First-principles data

barium orthosilicate (P63, hexagonal) by r2SCAN meta-GGA → total magnetic moment per atom 0.00 Bohr magnetons per atom
Cu6Mg6Sr6Ba3As4P8 (C2/m, monoclinic) by HSE06 hybrid DFT → calculated band gap E_g 0.79 eV
AlTa7 (Im-3m, cubic) by DFT (PBEsol) → calculated band gap E_g 0.00 eV
Hf7Ba9O21 (P4/mmm, tetragonal) by r2SCAN meta-GGA → total magnetic moment per atom 0.00 Bohr magnetons per atom
Ca2RuO4 (Pbca) by r2SCAN meta-GGA → maximum local moment m_max 1.10 μ_B, magnetisation μ_0M 0.00 T, energy of the lowest non-ferromagnetic order relative to the ferromagnetic state -2 meV per magnetic atom [experiment: ordered moment 1.3 μB (S-Pbca (insulating), for Ru, neutron powder diffraction)]
Sb3AsI12Br8Cl24 (P-1, triclinic) by r²SCAN+D4 → mean atomic volume 33.6 Å^3/atom
AlAsI4Br2 (P-1, triclinic) by r²SCAN+rVV10 → crystallographic density D_x 4.35 g cm⁻³, decomposition energy (negative if stable) 20 meV per atom, cohesive energy (E_coh) 2.57 eV per atom
ThPtSn (F-43m), (100) surface, slab: large by the study of adsorption in HSE06+D4 (starting from r²SCAN's structures) → energy of adsorption of CO from the D4-corrected HSE06 hybrid functional -1.21 eV
NaHg2InTe4 (I-42m) by r²SCAN+rVV10 → crystallographic density D_x 6.03 g cm⁻³, decomposition energy (negative if stable) 34 meV per atom, cohesive energy (E_coh) 2.30 eV per atom
zirconium nickel tin half-Heusler, (111) surface plane, treated as non-magnetic by r2SCAN meta-GGA → E_surf 1.89 J/m^2
Mg3BSb3 (P63/m, hexagonal) by r²SCAN+rVV10 → bulk modulus K 27 GPa
MoTaC2 (P63/mmc, hexagonal) by r2SCAN meta-GGA → mean atomic volume 10.7 Å^3/atom